{"formula": "BaNi4O7", "sg": "No. 176", "xc": "TM", "remark": "doubtful: it includes the strain energy of another functional's geometry", "formation energy from the elements [eV atom⁻¹]": -1.2}
{"formula": "ordered In0.375Al0.625P0.125As0.875", "sg": "No. 6", "xc": "rSCAN", "remark": "doubtful: it includes the strain energy of another functional's geometry", "formation energy from the elements [eV atom⁻¹]": -0.5}
{"formula": "ordered BiSbSe1.5Te1.5", "sg": "No. 10", "xc": "HSE06+D3(BJ)", "remark": "doubtful: it includes the strain energy of another functional's geometry", "formation energy from the elements [eV atom⁻¹]": -0.2}
{"formula": "PbFCl-type YOCl", "experimental value": "formation enthalpy = -1005 kJ/mol (powder, 298 K, solution calorimetry in 4 N HCl)", "xc": "PBEsol", "formation energy from the elements [eV atom⁻¹]": -3.2}
{"formula": "Sc8SnGe3N2", "sg": "Amm2", "xc": "LDA", "remark": "doubtful: it includes the strain energy of another functional's geometry", "formation energy from the elements [eV atom⁻¹]": -1.3}
{"formula": "Rh2CoAs", "sg": "No. 139", "xc": "HSE06", "formation energy from the elements [eV atom⁻¹]": -0.5}
{"formula": "WHfTe4", "sg": "No. 8", "xc": "rVV10", "formation energy from the elements [eV atom⁻¹]": -0.2}
{"formula": "NaLiZnS2", "sg": "P3m1", "xc": "HSE06", "formation energy from the elements [eV atom⁻¹]": -1.2}
{"formula": "UNi2B2C", "sg": "No. 139", "xc": "PBEsol", "formation energy from the elements [eV atom⁻¹]": -0.4}
{"formula": "Y3AuZn2Al3", "sg": "No. 189", "xc": "HSE06", "remark": "doubtful: it includes the strain energy of another functional's geometry", "formation energy from the elements [eV atom⁻¹]": -0.7}
{"formula": "Ta5Sb", "sg": "No. 10", "xc": "HSE06", "remark": "doubtful: it includes the strain energy of another functional's geometry", "formation energy from the elements [eV atom⁻¹]": -0.1}
{"formula": "Pd4Ni3Sn2", "sg": "No. 12", "xc": "PBEsol", "formation energy from the elements [eV atom⁻¹]": -0.3}
{"formula": "Y5NiSe4", "sg": "I4/m", "xc": "r2SCAN", "formation energy from the elements [eV atom⁻¹]": -1.7}
{"formula": "W3ReO12", "sg": "No. 107", "xc": "SCAN", "remark": "doubtful: it includes the strain energy of another functional's geometry", "formation energy from the elements [eV atom⁻¹]": -2.1}
{"formula": "NbWMo2Si2Ge6", "sg": "No. 44", "xc": "r2SCAN", "formation energy from the elements [eV atom⁻¹]": -0.1}
{"formula": "B5NAs2Sb2", "sg": "No. 160", "xc": "MACE-MPA-0 (machine-learned potential)", "formation energy from the elements [eV atom⁻¹]": 0.4}
{"formula": "Ca2CoTeO6", "sg": "P21/c", "case": "spins ferromagnetic", "xc": "r2SCAN", "formation energy from the elements [eV atom⁻¹]": -2.2}
{"formula": "MoCo3", "sg": "No. 139", "experimental value": "MoCo3 (P63/mmc): formation enthalpy = -21.2 kJ/mol (298 K, solid-electrolyte emf data)", "xc": "RPA@PBEsol", "remark": "doubtful: it includes the strain energy of another functional's geometry", "formation energy from the elements [eV atom⁻¹]": 0.1}
{"formula": "ordered ZnS0.25Se0.5Te0.25", "sg": "No. 160", "xc": "r2SCAN", "formation energy from the elements [eV atom⁻¹]": -0.8}
{"formula": "Na2LiWO3Br3", "sg": "R3", "xc": "revTPSS", "remark": "doubtful: it includes the strain energy of another functional's geometry", "formation energy from the elements [eV atom⁻¹]": -1.7}
{"formula": "CeSn", "sg": "No. 141", "xc": "MACE-MPA-0 (machine-learned potential)", "formation energy from the elements [eV atom⁻¹]": -0.6}
{"formula": "Cs2Na2HfS4", "sg": "No. 21", "xc": "PET-MAD-S 1.6 (machine-learned potential)", "formation energy from the elements [eV atom⁻¹]": -1.6}
{"formula": "ordered HgS0.75Se0.25", "sg": "No. 156", "xc": "PBEsol", "remark": "doubtful", "formation energy from the elements [eV atom⁻¹]": -0.2}
{"formula": "C12H10Cl2CdN2O4", "sg": "No. 2", "xc": "r2SCAN", "remark": "doubtful: it includes the strain energy of another functional's geometry", "formation energy from the elements [eV atom⁻¹]": -0.5}
{"formula": "Fe5Zn4Si", "sg": "No. 123", "xc": "HSE06", "remark": "doubtful: it includes the strain energy of another functional's geometry", "formation energy from the elements [eV atom⁻¹]": 0.1}
{"formula": "MoIn2SbO8", "sg": "No. 65", "xc": "PBEsol", "formation energy from the elements [eV atom⁻¹]": -1.7}
{"formula": "FeTe3", "sg": "No. 11", "xc": "MS1", "remark": "doubtful: it includes the strain energy of another functional's geometry", "formation energy from the elements [eV atom⁻¹]": 0.0}
{"formula": "Ca6STeSe4", "sg": "C2/m", "xc": "r2SCAN", "formation energy from the elements [eV atom⁻¹]": -2.3}
{"formula": "Ti3C2N", "sg": "No. 71", "xc": "PET-OMat-S (machine-learned potential)", "formation energy from the elements [eV atom⁻¹]": -1.2}
{"formula": "LiAlHf2O6", "sg": "No. 25", "xc": "revTPSS", "remark": "doubtful: it includes the strain energy of another functional's geometry", "formation energy from the elements [eV atom⁻¹]": -2.9}
{"formula": "CoRhAs2", "sg": "No. 11", "xc": "mBEEF", "formation energy from the elements [eV atom⁻¹]": -0.5}
{"formula": "Li2CdTe2", "sg": "No. 11", "xc": "r2SCAN", "formation energy from the elements [eV atom⁻¹]": -0.8}